Calculated properties

compound  symmetry  system  method  remark  result  observed
Al3GaSb4 (11-20)  R3m, no. 160  film thickness 10.9 Å  DFT (PBEsol)  -  mean nearest-neighbor separation 2.651 Å; vertical distance between the film's topmost and bottommost nuclei 9.262 Å; closest atom–atom distance 2.621 Å  -
Hf3CN2  C2/m  -  PET-OMAD-S (machine-learned potential)  -  cell volume per atom 11.7 Å^3/atom  -
MoZrS4  Pmma, no. 51  2D sheet, thickness of 2 layers  PBE+D3(BJ)  -  work function φ 6.16 eV  -
GaLiCs2H5F  Cm, no. 8  -  DFT-LDA  -  conduction-band effective mass 0.42 mₑ  -
WC-type niobium(III) nitride (11-20)  P-6m2, no. 187  film thickness 5.9 Å  DFT (PBE)  -  work function φ 4.03 eV  NbN (phase not stated): work function 3.92 eV
AlNaSi2O6 jadeite  -  -  DFT (PBE)  -  formation energy per atom -2.75 eV atom⁻¹  formation enthalpy -3027.8 kJ/mol (jadeite, 298.15 K)
alpha-titanium(III) bromide  -  2D sheet, 1-layer slab  r2SCAN+rVV10  -  ionization energy 5.49 eV  -
antifluorite dicalcium germanide  -  neutral vacant Ge site, supercell of 48 atoms  HSE06 hybrid DFT  doubtful  theoretical largest energy gap near the Fermi level 0.480 eV  -
HfSSe  -  2D sheet  r2SCAN meta-GGA  -  ionization energy 5.93 eV  -
Al2CS  R-3m  neutral C vacancy, 28-atom cell  DFT (PBEsol)  -  electronic density of states near the Fermi level (within about 0.4 eV) 0.161 states/eV per atom  -
Ta  Im-3m  (001) surface, 16.6 Å film  DFT (PBEsol)  -  work function φ 3.89 eV  work function 4.15 eV (single crystal, (001) face)
β-tritin tetranitride (0001)  -  film thickness 3.5 Å  LAK  -  ionization energy 6.31 eV  Sn3N4 (Fd-3m): ionisation energy 5.9 eV (film)